{"compound": "IrCu4Ag", "space_group": "P3m1, no. 156", "method": "DFT-PBEsol", "E_form [eV per atom]": 0.15}
{"compound": "GaVO4", "space_group": "Cmcm", "system": "-0.75% uniaxial strain along [100]", "method": "DFT-r2SCAN", "calculated minimum vertical band gap [eV]": 3.579}
{"compound": "InB6N4As3", "space_group": "Imm2, no. 44", "system": "keeping the InB6N4P3 lattice", "method": "DFT-PBEsol", "calculated electronic band gap [eV]": 0.00}
{"compound": "EuAg2Si2", "space_group": "I4/mmm, no. 139", "method": "PET-OMat-S (machine-learned potential)", "volume per atom [Å3/atom]": 19.7, "measured": "volume 19.37 Å³/atom (diffraction)"}